DFT results

[GGA-PBE] TiN on 2.1 nm HfO2 and 0.5 nm SiO2, cap plane with 1 Y, oxygen plane with 3 N, contact plane with 4 Mo: work of separation (WoS) = 7.18 J m⁻²
[r²SCAN+rVV10] Li2Nb8Rh7Pt2 (R-3m, No. 166): volume = 16 A^3/atom
[r²SCAN] CsBaBiF6 (Cmcm, No. 63): calculated minimum direct band gap = 5.03 eV
[HSE (25% exact exchange in Si, 33% in Ge) defect energies with mass action] boron-doped silicon grown at 1200 °C with a dopant concentration of 10^20.16 cm⁻³: base-10 logarithm of the hole concentration per cm³ = 20.16, log₁₀(solubility/cm⁻³) = 19.68, chemical potential excess over saturation = 0.270 eV
[GGA-PBE] NiAs-type ScTe: heat of formation = -1.2 eV per atom
[GGA-PBE] VNi (P4/mmm), (101) surface, no spin: work function Φ = 4.8 eV
[GGA-PBE] LiO (Fm-3m): volume = 9 A^3/atom; vs experiment: LiO (P63/mmc): volume 8.47 Å³/atom (diffraction)
[r²SCAN+rVV10] Cd4SiTe6 (Cc, No. 9): theoretical density = 5.81 g/cm^3, decomposition energy ΔE_d (compound minus competing phases) = 9 meV atom⁻¹, E_coh per atom = 2.68 eV per atom
[HSE06 defect energies in mass action] MoS2–WS2 alloy (20% WS2) doped with Nb to 10^20.26 cm⁻³ and grown at 1100 °C at anion share 0.9: base-10 logarithm of the hole concentration per cm³ = 19.46, log₁₀(solubility/cm⁻³) = 20.69, chemical potential excess over saturation = -0.431 eV
[GGA-PBEsol] BaTa2O3(AsO4)2 (R-3c, No. 167): volume = 15 A^3/atom
[HSE] NaLi3Se2 (P-4m2, No. 115): heat of formation = -1.3 eV per atom
[HSE (33% exact exchange) defect energies in mass action] GaAs, doped with 10^18.1 cm⁻³ Be, grown at 600 °C with anion share 0.42 (remark: an upper limit): decimal logarithm of the compensation charge density in cm⁻³ = 12
[PET-MAD] YRuSi (Pnma), (101) surface: machine learning force field (MLFF) energy of nondissociative N2 adsorption at MLFF-relaxed geometries = -1.29 eV
[r²SCAN] SrPt (P63/mmc): theoretical density = 8.53 g/cm^3, decomposition energy ΔE_d (compound minus competing phases) = -25 meV atom⁻¹, E_coh per atom = 4.63 eV per atom, DOS at E_F = 0.33 per eV per atom
[r²SCAN+rVV10] RaBeSe2 (C2/m, No. 12), (20-1) slab: γ_surf = 0.4 J m⁻²
[r²SCAN] RbLaBe4N4 (P4/nbm, No. 125): net magnetic moment μ = 0.0 Bohr magnetons per atom
[r²SCAN] MgO (P63/mmc, No. 194): bulk elastic modulus = 165 GPa; vs experiment: MgO (Fm-3m): bulk modulus 164 GPa
[r²SCAN+rVV10] LuSI (R-3m), (0001) surface: VBM depth below vacuum = 6.5 eV
[VASP (r²SCAN)] Cd-doped GaP (1×10¹⁷ cm⁻³) under +0.45% strain (remark: the next with an even envelope): energy difference between the ground state and the next level = 25.9 meV
[HSE06+D3] Sc2CO (R-3m, No. 166): volume = 12 A^3/atom
[r²SCAN] KCdAs (P4/nmm, No. 129): net magnetic moment μ = 0.0 Bohr magnetons per atom
[r²SCAN] CaScPt (I4/mmm, No. 139): theoretical density = 6.47 g/cm^3, decomposition energy ΔE_d (compound minus competing phases) = 62 meV atom⁻¹, E_coh per atom = 4.81 eV per atom, DOS at E_F = 0.64 per eV per atom
[HSE] PbLu2Se4 (Pnma, No. 62): calculated minimum direct band gap = 2.60 eV
[r²SCAN] KW2As2 (I4/mmm), (001) surface: γ_surf = 0.3 J m⁻²